SrCaO2 (I41/amd), -1.5% uniaxial strain along [110] / HSE / calculated E_g (direct): 5.002 eV
ilmenite-type LN (R-3) / AM05 / calculated E_g (direct): 3.906 eV; vs experiment: LiNbO3 (R3c): smallest direct gap 4.3 eV (single crystal, 298 K, direct transition)
aluminium tantalate (P2/c) / HSE / calculated E_g (direct): 5.524 eV
InAlP2 (R3m), +1% biaxial strain in the (11-20) plane / M11 / calculated E_g (direct): 6.861 eV; vs experiment: In0.5Al0.5P (zincblende random alloy, F-43m): smallest direct gap 2.6 eV (film, low-temperature optical absorption)
NbIrPb (F-43m), on the lattice of NbIrSn / HSE12s / calculated E_g (direct): 2.006 eV
zirconium germanate (I41/amd), +1% biaxial strain in the (001) plane, other dimensions held / HSE / calculated E_g (direct): 6.206 eV
Cu2TlBSe4 (I-4) / evGW0@r²SCAN / calculated E_g (direct): 0.488 eV
Mg2CdZn2Se5 (R3m) / SCAN / calculated E_g (direct): 1.711 eV
AgTaF6 (R-3m) / GW (G0W0 from HSE06) / calculated E_g (direct): 8.001 eV
BeZn5S4Te2 (Cm) / PBEsol+D3(BJ) / calculated E_g (direct): 0.927 eV
ilmenite-type ZnTiO3 (R-3), +2.4% biaxial strain in the (0001) plane / HISS / calculated E_g (direct): 5.484 eV; vs experiment: unstrained ZnTiO3 (R-3): band gap 3.1 eV
KLi2SbS4 (I-42m), +3% shear strain between [110] and [001] / HISS / calculated E_g (direct): 3.770 eV
tellurium dioxide (C2), at 4.5 GPa / LDA / calculated E_g (direct): 2.547 eV; vs experiment: TeO2 (alpha-TeO2 (paratellurite), P41212) at ambient pressure: smallest direct gap 3.79 eV (powder, diffuse reflectance spectroscopy)
CsNaOsO4 (I-4), -1.5% biaxial strain in the (100) plane, other dimensions held / DSH / calculated E_g (direct): 5.109 eV
KRhSe2 (R3m), +3% biaxial strain in the (0001) plane / HSE / calculated E_g (direct): 1.753 eV / strain-induced change in total energy: 17.03 meV per atom / average in-plane stress (tensile positive): 3.852 GPa
beta-cristobalite SiO2 (I-42d), +0.8% biaxial strain in the (001) plane / MS2 / calculated E_g (direct): 6.175 eV; vs experiment: unstrained SiO2 (P42/mnm): optical gap 8.75 eV (single crystal, 290 K, optical absorption threshold)
lithium gallium oxide (I-42d) / r²SCAN+D3(BJ) / calculated E_g (direct): 3.998 eV; vs experiment: LiGaO2 (orthorhombic, Pna21): band gap 5.6 eV
Al5As4Sb (I-4), -1.6% uniaxial strain along [001] / MGGAC / calculated E_g (direct): 2.633 eV
Cd4ZnS5 (I-4m2) / optB88-vdW / calculated E_g (direct): 1.037 eV
MgCd3Te4 (I-42m) / HSE / calculated E_g (direct): 1.939 eV
Cu2HgSnS4 (I-42m), -1% uniaxial strain along [110] / HSE / calculated E_g (direct): 0.761 eV; vs experiment: unstrained Cu2HgSnS4 (I-42m): band gap 0.9 eV (powder, diffuse reflectance)
Ca4Zn2SbAsBi2 (Cm) / r²SCAN / calculated E_g (direct): 0.596 eV
CsI2 (C2/m), -1% biaxial strain in the (100) plane / r²SCAN+D3(BJ) / calculated E_g (direct): 1.872 eV
Cu2CdSiS2Te2 (C2), -1% uniaxial strain along [001] / DD-r²SCANH / calculated E_g (direct): 1.755 eV